{"formula": "germanium-IV", "case": "biaxial ε_∥ = -1%, (111) plane", "xc": "rev-vdW-DF2", "density of states within about 0.2 eV of the Fermi level [states/eV per atom]": 0.209, "energy relative to the unstrained cell [meV/atom]": 1.587, "mean in-plane stress, positive in tension [GPa]": -1.146}
{"formula": "Pd₂InAl₃", "sg": "Fmm2", "case": "lattice parameters set to Cu₂InAl₃ values", "xc": "GGA-PBEsol", "density of states within about 0.2 eV of the Fermi level [states/eV per atom]": 0.339}
{"formula": "TaNbSe₃", "sg": "P2₁/m", "xc": "r²SCAN+rVV10", "density of states within about 0.2 eV of the Fermi level [states/eV per atom]": 0.393}
{"formula": "Ag2PdSn", "sg": "Pm", "xc": "GGA-PBE", "density of states within about 0.2 eV of the Fermi level [states/eV per atom]": 0.377}
{"formula": "rock-salt VN", "sg": "Fm-3m", "xc": "r²SCAN", "density of states within about 0.2 eV of the Fermi level [states/eV per atom]": 0.816, "mean Fermi velocity [10⁵ m/s]": 4.517}
{"formula": "TiWVC₂", "sg": "R3m", "xc": "LAK", "density of states within about 0.2 eV of the Fermi level [states/eV per atom]": 0.389}
{"formula": "Co₂GaSn", "sg": "P4/mmm", "case": "at a pressure of 6 GPa", "xc": "GGA-PBEsol", "remark": "doubtful: the average over energy may be far from the value at the Fermi level itself, and can even change the other way", "density of states within about 0.2 eV of the Fermi level [states/eV per atom]": 0.474, "spin polarisation near the Fermi level [%]": 14.63}
{"formula": "Fe₃RhN", "sg": "Pm-3m", "case": "biaxial ε_∥ = -0.8%, (111) plane", "xc": "r²SCAN", "density of states within about 0.2 eV of the Fermi level [states/eV per atom]": 0.562, "spin polarisation near the Fermi level [%]": -76.15, "largest spin moment on one atom [μB]": 2.940}
{"formula": "TiWAl₆", "sg": "P4/mmm", "xc": "DFT-LDA", "density of states within about 0.2 eV of the Fermi level [states/eV per atom]": 0.340}
{"formula": "MgAuGa", "sg": "P-62m", "case": "biaxial ε_∥ = -1%, (11-20) plane", "xc": "r²SCAN", "density of states within about 0.2 eV of the Fermi level [states/eV per atom]": 0.270, "energy relative to the unstrained cell [meV/atom]": 1.595, "mean in-plane stress, positive in tension [GPa]": -1.333}
{"formula": "thorium monosilicide", "sg": "P6₃/mmc", "case": "hexagonal wurtzite as starting point", "xc": "optB88-vdW", "density of states within about 0.2 eV of the Fermi level [states/eV per atom]": 0.296, "mean Fermi velocity [10⁵ m/s]": 2.774}
{"formula": "ZrMoCo₆", "sg": "Pmm2", "xc": "LAK", "density of states within about 0.2 eV of the Fermi level [states/eV per atom]": 0.933, "spin polarisation near the Fermi level [%]": -37.27, "largest spin moment on one atom [μB]": 1.601}
{"formula": "LiGa₂", "sg": "Fm-3m", "xc": "GGA-PBE", "density of states within about 0.2 eV of the Fermi level [states/eV per atom]": 0.390, "mean Fermi velocity [10⁵ m/s]": 11.61, "shear modulus (Hill average) [GPa]": 6.15, "Young's modulus (Hill average) [GPa]": 17.44, "elastic constant C11 [GPa]": 41.99, "elastic constant C12 [GPa]": 31.72}
{"formula": "MnSnSe₃", "sg": "R3", "case": "under uniaxial strain of +2% in the [0001] direction, other dimensions fixed", "xc": "r²SCAN", "density of states within about 0.2 eV of the Fermi level [states/eV per atom]": 0.421, "spin polarisation near the Fermi level [%]": 39.40, "largest spin moment on one atom [μB]": 4.287}
{"formula": "Zr₂WGe₆", "sg": "C222", "case": "applied [100]–[010] shear of +3%", "xc": "GGA-PBE", "density of states within about 0.2 eV of the Fermi level [states/eV per atom]": 0.298, "energy relative to the unstrained cell [meV/atom]": 4.376, "shear stress [GPa]": 2.745}
{"formula": "cubic double perovskite Sr₂MnMoO₆", "xc": "GGA-PBEsol", "density of states within about 0.2 eV of the Fermi level [states/eV per atom]": 0.259, "spin polarisation near the Fermi level [%]": -57.33}
{"formula": "Sr2GaPN4", "sg": "P4mm", "xc": "GGA-PBEsol", "density of states within about 0.2 eV of the Fermi level [states/eV per atom]": 0.252}
{"formula": "CsCl-type YZn", "xc": "r²SCAN", "density of states within about 0.2 eV of the Fermi level [states/eV per atom]": 0.899, "mean Fermi velocity [10⁵ m/s]": 3.889}
{"formula": "WMoN", "sg": "I4₁md", "xc": "GGA-PBEsol", "density of states within about 0.2 eV of the Fermi level [states/eV per atom]": 0.627}
{"formula": "Ta2NbSi6", "sg": "C222", "case": "-1.2% uniaxial strain along [010]", "xc": "GGA-PBE", "density of states within about 0.2 eV of the Fermi level [states/eV per atom]": 0.346, "energy relative to the unstrained cell [meV/atom]": 2.262, "uniaxial stress, positive in tension [GPa]": -4.220}
{"formula": "Zr2AlC MAX phase", "sg": "P63/mmc", "case": "+0.5% uniaxial strain along [0001]", "xc": "r²SCAN", "density of states within about 0.2 eV of the Fermi level [states/eV per atom]": 0.314, "energy relative to the unstrained cell [meV/atom]": 0.278, "uniaxial stress, positive in tension [GPa]": 1.067}
{"formula": "GeTiCSn", "sg": "P3m1", "xc": "LAK", "density of states within about 0.2 eV of the Fermi level [states/eV per atom]": 0.640}
{"formula": "AuIn₄", "sg": "Ccce", "case": "biaxially strained by +2% in the (010) plane, cell otherwise fixed", "xc": "WC", "density of states within about 0.2 eV of the Fermi level [states/eV per atom]": 0.403}
{"formula": "Ti₂CN", "sg": "R-3m", "case": "biaxial ε_∥ = +1.5%, (0001) plane", "xc": "GGA-PBEsol", "density of states within about 0.2 eV of the Fermi level [states/eV per atom]": 0.312, "mean Fermi velocity [10⁵ m/s]": 6.192}
{"formula": "Nb₂SeTe₃", "case": "sheet, uniaxial strain of +0.8% parallel to the shortest primitive vector", "xc": "DFT-LDA", "density of states within about 0.2 eV of the Fermi level [states/eV per atom]": 0.906}
{"formula": "IrNi3Ge2Si2", "sg": "Pm", "case": "+1% biaxial strain in the (001) plane", "xc": "GGA-PBEsol", "density of states within about 0.2 eV of the Fermi level [states/eV per atom]": 0.293, "energy relative to the unstrained cell [meV/atom]": 2.098, "mean in-plane stress, positive in tension [GPa]": 2.700}
{"formula": "WHfTe₄", "case": "sheet", "xc": "GGA-PBEsol", "density of states within about 0.2 eV of the Fermi level [states/eV per atom]": 0.597}
{"formula": "W3Ru", "sg": "P2/m", "xc": "GGA-PBEsol", "density of states within about 0.2 eV of the Fermi level [states/eV per atom]": 0.850, "mean Fermi velocity [10⁵ m/s]": 4.549}
{"formula": "LuGa3", "sg": "Pm-3m", "xc": "GGA-PBEsol", "density of states within about 0.2 eV of the Fermi level [states/eV per atom]": 0.379, "mean Fermi velocity [10⁵ m/s]": 7.912, "shear modulus (Hill average) [GPa]": 45.67, "Young's modulus (Hill average) [GPa]": 115.0, "elastic constant C11 [GPa]": 138.8, "elastic constant C12 [GPa]": 49.73}
{"formula": "tetragonal CuMnAs", "xc": "GGA-PBE", "density of states within about 0.2 eV of the Fermi level [states/eV per atom]": 0.279, "largest spin moment on one atom [μB]": 3.308, "measured": "CuMnAs (tetragonal Cu2Sb type, P4/nmm): ordered moment = 3.6 μB (film, for Mn, 300 K, neutron diffraction)"}
{"formula": "α′-Ag₃In", "sg": "Pm-3m", "case": "at a pressure of 10 GPa", "xc": "SCAN", "remark": "doubtful", "density of states within about 0.2 eV of the Fermi level [states/eV per atom]": 0.255}
{"formula": "Au₂AgIn", "sg": "P-6m2", "xc": "r²SCAN", "density of states within about 0.2 eV of the Fermi level [states/eV per atom]": 0.240, "mean Fermi velocity [10⁵ m/s]": 10.84}